crystal; space group; case; method; remark; result; experimental value
gas-phase reaction Al(tBu)Cl2 → AlHCl2 + Me2C=CH2; -; -; transition-state theory on PBE0-D3(BJ); not checked against measurements; "log10 of the high-pressure rate constant in s⁻¹ (200 °C) -3.9; log10 of the high-pressure rate constant in s⁻¹ (300 °C) -1.1; log10 of the high-pressure rate constant in s⁻¹ (400 °C) 0.9"; -
amorphous oxide of In and Ga in the atomic ratio 3:1; -; "In atom (bonded to 5 O; 2.62 Å from the defect) at interstitial H (charge -1; as a hydroxyl; nearest metals In at 2.6 Å, In at 2.6 Å, In at 2.6 Å, In at 2.8 Å and In at 3.1 Å)"; r2SCAN; "such values missed their lab check, which had only other elements; a learned potential made the glass; it may ionize in a larger cell; metals trap two of the electrons, and in HSE06 such forms are almost never as stable as charge +1; includes a lasting rearrangement of the glass; the sign means little, as η is near 1"; "quadrupole coupling C_Q of ¹¹⁵In -103 MHz; field-gradient asymmetry η 0.97"; -
non-crystalline SiO₂ with 4.1 surface OH groups per square nanometer; -; reaction O-H* + PH3 → O-PH2* + H2, supercell area of 1.45 nm²; ωB97M-V//r2SCAN+rVV10; "r2SCAN+rVV10 missed its lab check on barriers; one patch of a glass that a learned potential made; the slab has a lower form"; "activation barrier (from the adsorbed state) 3.19 eV; transition-state energy (relative to the separated reactants) 2.73 eV"; -
process e⁻ + C₂HCl₃ → CCl₂CH⁻ + Cl (DEA, gas phase, product anion as loosely associated fragments); -; parent molecule: trichloroethylene; r2SCAN-D4//ωB97X-D3(BJ); not checked against measurements; thermochemical threshold energy at 0 K 1.16 eV; -
gaseous ZnEt(OH); -; name: ethyl(hydroxo)zinc; ωB97M-V without VV10//ωB97X-D3(BJ); not checked against measurements; mean static electronic polarizability 8.16 Å³; -
pair of neutral Sc and Pb atoms in vacuum; -; energies in the center-of-mass system, collision at zero impact parameter, lowest state found; scalar-relativistic CCSD(T); not checked against measurements; "distance of closest approach (at 300 eV) 0.895 Å; distance of closest approach (at 1000 eV) 0.650 Å; distance of closest approach (at 3000 eV) 0.4593 Å"; -
θ-Al₂O₃; C2/m; oxygen divacancy (VO–VO), lowest-energy structure taken separately for each charge; r2SCAN; "its two charges lie on unlike sites or axes; not checked against measurements"; "transition level above valence band (0/-1) 5.46 eV; pressure coefficient of the transition level's height above the valence band (0/-1) 16 meV/GPa; pressure coefficient of the transition level's depth below the conduction band (0/-1) 28 meV/GPa"; -
amorphous In-Ga-Zn-O (In:Ga:Zn = 5:1:6); -; O atom (bonded to 1 In and 3 Zn at 1.97 to 2.19 Å), undefected host, quenched structure no. 2; r2SCAN with semicore states; "such values missed their lab check; a learned potential made the glass"; quadrupole coupling C_Q of ¹⁷O 2.78 MHz; -
Mn substituting for Co at the coincidence interface of Si-terminated CoSi2(111) with β-Si3N4(0001); -; one solute atom per 0.49 nm², matched at 4:1 surface cells, rotated by 0°, Si3N4 strained by -1.2% and -1.2%; RPBE; "not checked against measurements; an idealized interface, with no sites tried inside the Si3N4"; segregation energy from a substitutional site in bulk CoSi2 (negative if bound) (most stable site) -0.46 eV; -
180-degree domain wall lying in the (100) plane of tetragonal KNbO₃; -; at -3% biaxial strain perpendicular to the polar axis; r2SCAN; the same calculation in r2SCAN+rVV10 missed its lab check; wall width 2ξ of a tanh profile 2.0 Å; -
the aqueous cleavage of the Si-O bond of Si(OSiH3)3-OH (a cluster model of SiO2) by NH2OH (by its O); -; 3 further explicit waters, etchant at 1 mol/L, associative path; ωB97M-V/SMD//B3LYP-D4; this method missed its lab check; electronic energy of the product complex relative to the separated reactants -21.3 kJ/mol; -
180° domain wall on the (31-40) plane in wurtzite ZnS; -; stepped IDB* (a kink each 3½ cells), propagating through movement of those kinks, under -2% c-plane biaxial strain; r2SCAN; not checked against measurements; "wall energy 202.9 mJ/m²; barrier for the whole wall to move one step 73.5 mJ/m²; change in polarization across the wall 134.4 μC/cm²"; -
H-terminated Si(100)-(2×1) (one H per dimer atom); -; "Cl atom (bonded to Zr; one of 4 alike) of intact adsorbed ZrCl4, coverage 0.85 × 10¹⁴ cm⁻²"; r2SCAN ΔSCF on r2SCAN+rVV10 geometries; its lab check passed, but had no case like this; core-level Cl 2p3/2 binding energy (from the vacuum level of the adsorbate-free surface, calibrated to one measured line) 204.25 eV; -
gas-phase dissociation Si(OMe)3(OEt) → Si(OMe)3 + OEt; -; -; r2SCAN-D4//ωB97X-D3(BJ); "not checked against measurements; a structure keeps a stray imaginary mode"; bond dissociation energy at 0 K 4.94 eV; -
Pca2₁ ZrO₂ with 12.5% Ti on the cation sites; -; fully relaxed, single Zr₂₈Ti₄O₆₄ SQS; r2SCAN+rVV10; -; "mean Bader charge of Ti 2.36 e; mean Bader charge of Zr 2.69 e; mean Bader charge of O -1.32 e"; -
clean (0001) surface of ruthenium; -; "reaction NiCp2 → C10H9Ni* + H* (by C-H scission; NiCp2 = bis(cyclopentadienyl)nickel), supercell area of 1.01 nm²"; r2SCAN+rVV10; not checked against measurements; reaction energy (from the separated reactants to the adsorbed products, with the surface annealed) -4.43 eV; -
5-layer stack of BN in Ab Bc Cb Ac Ca stacking; -; site order: bottom to top, uppercase = anion; r2SCAN+rVV10; not checked against measurements; "mean electrostatic potential at layer 2's atoms minus layer 1's (from the bottom) 142.2 mV; electron transfer upward from layer 1 to layer 2 -3.29 ×10¹² cm⁻²; mean electrostatic potential at layer 3's atoms minus layer 2's (from the bottom) 1.8 mV; electron transfer upward from layer 2 to layer 3 -0.01 ×10¹² cm⁻²; mean electrostatic potential at layer 4's atoms minus layer 3's (from the bottom) -122.3 mV; electron transfer upward from layer 3 to layer 4 3.25 ×10¹² cm⁻²"; -
amorphous InGaZnO₄ (a-InGaZnO₄); -; "Zn atom (bonded to 4 O; 3.11 Å from the defect) at an O vacancy holding one H (charge +1; as H on metal; the missing O was bonded to 1 In and 2 Ga; nearest metals Ga at 1.9 Å, Ga at 2.1 Å, In at 2.3 Å, Zn at 2.8 Å and Zn at 3.1 Å)"; r2SCAN; "not checked against measurements; a learned potential made the glass; includes a lasting rearrangement of the glass; without the cell's charged background, about 0.2 eV higher per unit of positive charge; with the core hole its sign may differ"; "initial-state Zn 1s binding-energy shift (relative to its element's mean in the defect-free film) 0.16 eV; initial-state Zn 1s binding-energy shift (relative to the same atom without the defect) 0.10 eV"; -
gas-phase reaction SiMe3(NCO) → SiMe3 + NCO; -; -; a collision-limit estimate on r2SCAN-D4//PBE0-D3(BJ); not checked against measurements; "log10 of an upper bound on the high-pressure rate constant in s⁻¹ (200 °C) -36.7; log10 of an upper bound on the high-pressure rate constant in s⁻¹ (300 °C) -27.1; log10 of an upper bound on the high-pressure rate constant in s⁻¹ (400 °C) -20.3"; -
gas-phase electron–SiHBr₂ collision process yielding the SiHBr⁺ fragment ion, a neutral Br atom and 2 free electrons; -; -; r2SCAN-D4//ωB97X-D3(BJ); not checked against measurements; thermochemical threshold energy at 0 K 11.76 eV; -
RhAl; Pm-3m; ruthenium atoms randomly occupying rhodium lattice sites, 2.8 defects per 100 lattice sites, i.e. 6% of the Rh sublattice, static lattice, directionally averaged; LDA + Kubo-Greenwood on PBEsol geometries; "not checked against measurements; the extrapolation to zero broadening is over 20% unsure; may be somewhat high, as the method gives the perfect crystal a resistivity too"; "residual resistivity 4.1 μΩ cm; residual resistivity per defect concentration 1.4 μΩ cm per % of sites"; -
LiLaGe₂; Pnma; lattice constants ordered as b < a < c; r2SCAN; -; "lattice constant a 7.916 Å; lattice constant b 4.011 Å; lattice constant c 10.916 Å"; a = 7.84 Å (single crystal, 200 K, single-crystal X-ray diffraction, on the paper's own axes)
intermediate in the aqueous oxidation of the Si-Si bond of Si(SiH3)(OH)F-SiH3 (a cluster model of silicon) by peracetic acid; -; "3 further explicit waters, etchant at 1 mol/L, multistep oxidation; at this point: adduct"; B3LYP-D4/C-PCM; -; Si-Si distance (bond to the leaving group) 2.364 Å; -
gas-phase reaction SCl2 → SCl + Cl; -; -; a collision-limit estimate on ωB97M-V//PBE0-D3(BJ); not checked against measurements; "log10 of an upper bound on the high-pressure rate constant in s⁻¹ (200 °C) -12.2; log10 of an upper bound on the high-pressure rate constant in s⁻¹ (300 °C) -7.3; log10 of an upper bound on the high-pressure rate constant in s⁻¹ (400 °C) -3.8"; -
gaseous TaF4(NH2); -; name: amidotetrafluorotantalum; ωB97M-V without VV10//ωB97X-D3(BJ); -; dipole moment 2.47 D; -
Mo; Im-3m; isolated 1.78 nm thick (110) slab, 8 atomic layers thick, top surface covered by an ordered nitrogen overlayer at 7.1 atoms nm⁻², T = 300 K, current ∥ [1-1-1]; RPBE on rescaled r2SCAN geometries; not checked against measurements; "ballistic conductance per width 23.2 G₀/nm; ballistic conductance per cross-sectional area 1.00 ×10¹⁵ S/m²; ratio to the bulk's ballistic conductance per area 0.818; ratio to the bulk's conductivity (at the same constant relaxation time) 0.608; ratio to the clean film's ballistic conductance (along the same crystal direction) 0.758"; -
loss of NH₂ from gas-phase GeCl(NH₂)⁺ to form GeCl⁺; -; -; ωB97M-V//ωB97X-D3(BJ); not checked against measurements; dissociation energy at 0 K 1.55 eV; -
non-crystalline HfO₂ with 6.7 surface OH groups per square nanometer; -; "reaction O-H* + Hf(NMe2)4 → O-Hf(NMe2)3* + HNMe2 (Hf(NMe2)4 = tetrakis(dimethylamido)hafnium) at a full inhibitor layer of ethanol (bound by EtOH + OH* → C2H5O* + H2O; 5.9 per nm²), less one molecule per cell,, A = 1.19 nm², P = 10 Pa"; transition-state theory on optB88-vdW//r2SCAN+rVV10; "not checked against measurements; an unconfirmed saddle; one patch of a glass that a learned potential made; the separated products may be too high; with estimated vibrations"; "log10 of the net rate per site in s⁻¹, ignoring competing reactions (150 °C) -5.4; log10 of the net rate per site in s⁻¹, ignoring competing reactions (250 °C) -5.4; log10 of the net rate per site in s⁻¹, ignoring competing reactions (350 °C) -5.7"; -
4H-SiC; P6₃mc; O-H pair (O(C)–Hᵢ), lowest-energy structure taken separately for each charge; r2SCAN; "its two charges lie on unlike sites or axes; not checked against measurements"; "transition level above valence band (+1/-1) 2.51 eV; pressure coefficient of the transition level's height above the valence band (+1/-1) 5 meV/GPa; pressure coefficient of the transition level's depth below the conduction band (+1/-1) -3 meV/GPa"; -
an As dangling bond (backed by one As, one Ga and one In) near the interface of Al2O3 on As-terminated In0.5Ga0.5As(001); -; 1.4 Å into the In0.5Ga0.5As from interface 2, the lower As-terminated (001) face of In0.5Ga0.5As against Al2O3, total charge 0, reaction: among the atoms of As• + H2O, a step that breaks O-H and forms As-H; LC-ωPBE + transition-state theory with a kT/h prefactor; "one path at one site in one model; a more direct path may be much lower; not checked against measurements"; "log10 of the zero-point-corrected reverse rate per second (at 125 °C) 8.3; log10 of the zero-point-corrected reverse rate per second (at 400 °C) 10.4"; -
CH₂OH(ads) → CH₂(ads) + OH(ads) on NiSi₂(111) with Si termination; -; -; harmonic transition-state theory on r2SCAN+rVV10//rev-vdW-DF2; the same calculation in rev-vdW-DF2 missed its lab check on barriers; "log10 of the forward rate constant in s⁻¹ (200 °C) 3.5; log10 of the forward rate constant in s⁻¹ (300 °C) 5.0; log10 of the forward rate constant in s⁻¹ (400 °C) 6.2; log10 of the backward rate constant in s⁻¹ (300 °C, per site at unit coverages) -4.2"; -
an O vacancy holding one H in amorphous In-Ga-Zn oxide (In:Ga:Zn = 5:1:3); -; 12 sampled sites that can trap electrons, Fermi level at the conduction band minimum; HISS; "a learned potential made the glass; not checked against measurements"; share of sites whose stable charge is +1 100 %; -